First-principles data

We ran HISS on Cd3Zn5S5Se3 [Cm] and found that its computed widest gap near the Fermi level is 2.705 eV and its computed gap between filled and empty levels is 2.705 eV.
We ran WC on HfCuGa [P-62m] and found that its density of states within about 0.4 eV of the Fermi level is 0.354 states/eV per atom.
Measurements on CoFe0.5Al0.5 (Pm-3m) find an ordered moment of 2.68 μB (film, 10 nm, for Fe, 300 K, XMCD sum rules). When L21 Co2FeAl is calculated with r²SCAN, the density of states within about 0.4 eV of the Fermi level is 0.330 states/eV per atom, the spin polarisation near the Fermi level is 8.92 % and the largest spin moment on one atom is 2.887 μB.
When Zr2Ti2CrN5 [I4mm] is calculated with PBEsol+DMFT (remark: not the ground state), the largest lasting moment of a d shell in the paramagnet is 2.803 μB and the largest instantaneous moment of a d shell is 3.121 μB.
When the (100) surface of LiBaGaP2 [C2/m] (10.8 Å slab) is calculated with HSE12, the computed smallest direct gap is 1.468 eV.
We ran rev-vdW-DF2 on RuCo2Ag [P3m1] and found that its net magnetic moment is 0.7 μB/atom.
When WPO5 [C2/c] is calculated with HSE12 (remark: doubtful: the average over energy may be far from the value at the Fermi level itself, and can even change the other way), the density of states within about 0.4 eV of the Fermi level is 0.208 states/eV per atom.
We ran PBEsol+U on the (010) surface of In2MnNiO6 [P2_1/c] (5.3 Å slab) and found that its ionization energy is 6.1 eV.
We ran MACE-MPA-0 (machine-learned potential) on Zn incorporated on the Al sublattice (Zn_Al) (site 3 of 8) in Al8PAs5Sb2 [Cm] (sublattice concentration 1/24) and found that its substitution energy is 0.9 eV.
When the (11-20) surface of Ca2Ni3CuSi2 [P3m1] (7.9 Å slab) is calculated with HSE (remark: doubtful: it includes the strain energy of another functional's geometry), the surface energy is 1.4 J/m2.
We ran v2-sregTM on the (10-10) surface of Y2PdAs2 [P6_3mc] (14.7 Å slab) and found that its density of states within about 0.2 eV of the Fermi level is 0.253 states/eV per atom.
When Ta incorporated on the Nb sublattice (Ta_Nb) in A15 niobium-germanium (sublattice concentration 1/24) is calculated with HSE (remark: doubtful: the cells may differ in a second way, such as a distortion that only some of them made, so their differences needn't come from the stated change), the substitution energy is 0.0 eV.
We ran MACE-MPA-0 (machine-learned potential) on the neutral Au vacancy (Vac_Au) in V2AuS4 [Imm2] (35 atoms per supercell, pure elements as reference) and found that its formation energy is 0.0 eV.
We ran OFR2 on Ge incorporated on the Si sublattice (Ge_Si) (4-fold site) in IrNiSi4 [R-3m] (sublattice concentration 1/16) and found that its density of states within about 0.4 eV of the Fermi level is 0.250 states/eV per atom.
When the (100) surface of Nb2S [P4/nmm] (8.3 Å film) is calculated with GGA-PBEsol, the work function is 4.2 eV.
We ran MS-PBEl on Ti3MoC2N2 [C2] and found that its density of states within about 0.4 eV of the Fermi level is 0.353 states/eV per atom.